HSE06 run on SrPbAsI (Pmm2, No. 25), under 1 GPa pressure finished: calculated electronic band gap = 0.65 eV
r2SCANh run on ilmenite-type magnesium metastannate finished: calculated electronic band gap = 4.03 eV; vs lab value: MgSnO3 (phase not stated): optical gap 3.38 eV (film, direct allowed, spray-deposited from 1:1 Mg:Sn solution, annealed at 500 C, Tauc plot)
HSE06 run on ordered RbTa0.5Nb0.5O3 (Fm-3m, No. 225) finished: calculated electronic band gap = 2.97 eV
HSE06@PBE run on PbZrO3 (P4mm), -2.25% biaxial strain in the (001) plane, other dimensions held finished: calculated electronic band gap = 3.22 eV
PBE run on NbMnP (Pnma), -2% uniaxial strain along [010] finished: calculated electronic band gap = 0.00 eV
PBE run on rock salt carborundum, uniaxial strain ε = +1.2% along [111] finished: calculated electronic band gap = 0.00 eV; vs lab value: unstrained SiC (4H, P63mc): band gap 3.26 eV (below 5 K)
PW91 run on cubic silver metaniobate finished: calculated electronic band gap = 1.46 eV; vs lab value: AgNbO3 (phase not stated): band gap 2.7 eV
vdW-DF-cx run on PdAuAg6 (P4/mmm, No. 123), -1.6% equibiaxial strain in (001) finished: calculated electronic band gap = 0.00 eV
r2SCAN run on RbCdSb (P4/nmm) finished: calculated electronic band gap = 0.00 eV
HSE06 run on Ba2ZrTiO6 (Fm-3m), -3.6% uniaxial strain along [001] finished: calculated electronic band gap = 3.84 eV; vs lab value: unstrained Ba2ZrTiO6 (alloy, Pm-3m): band gap 3.3 eV (diffuse reflectance)
PBEsol run on MnGaSe2I (P2/m, No. 10), cell parameters taken from MnGaSe2Br finished: calculated electronic band gap = 0.00 eV
GFN1-xTB (tight binding) run on Si3C (R3m, No. 160), uniaxial strain ε = -1.5% along [1-100] finished: calculated electronic band gap = 0.00 eV
mBJ run on ordered Mg0.75Zn0.25Se (R-3m, No. 166), +4.5% shear deformation between [0001] and [1-100] finished: calculated electronic band gap = 1.88 eV
PBE+D4 run on InBP2 (P-4m2, No. 115), +1% equibiaxial strain in (001) finished: calculated electronic band gap = 0.20 eV
PW91 run on ordered Sn0.25Si0.75 (Fmm2, No. 42), +1.5% equibiaxial strain in (010) finished: calculated electronic band gap = 0.00 eV
PBEsol+D3(BJ) run on TlGaPAs (P3m1, No. 156), uniaxial strain ε = +2% along [0001] finished: calculated electronic band gap = 0.00 eV
GW (G₀W₀@PBE) run on LaAlO3 (lanthanum aluminium oxide) (P3m1, No. 156) finished: calculated electronic band gap = 3.52 eV; vs lab value: LaAlO3 (perovskite, R-3c): band gap 5.6 eV
GW (G₀W₀@PBE) run on Y2GeSiO7 (Cm) finished: calculated electronic band gap = 6.64 eV
revPBE run on Ti3NbCo8 (R3m, No. 160) finished: calculated electronic band gap = 0.00 eV
HSE06 run on ordered Ge0.25Si0.75O2 (C2, No. 5), -0.8% equibiaxial strain in (001) finished: calculated electronic band gap = 6.96 eV
PBE+D3(BJ) run on NbSSe (P-6m2, No. 187), uniaxial strain ε = -3% along [0001] finished: calculated electronic band gap = 0.00 eV
PBEsol run on InGaAlN3 (P3m1), +1.5% biaxial strain in the (0001) plane, other dimensions held finished: calculated electronic band gap = 0.73 eV
PBE run on ZrMoN2 (P-3m1), -1.5% biaxial strain in the (0001) plane finished: calculated electronic band gap = 0.00 eV
r2SCAN run on ordered Sn0.25Si0.25Ge0.5O2 (P-1, No. 2) finished: calculated electronic band gap = 2.11 eV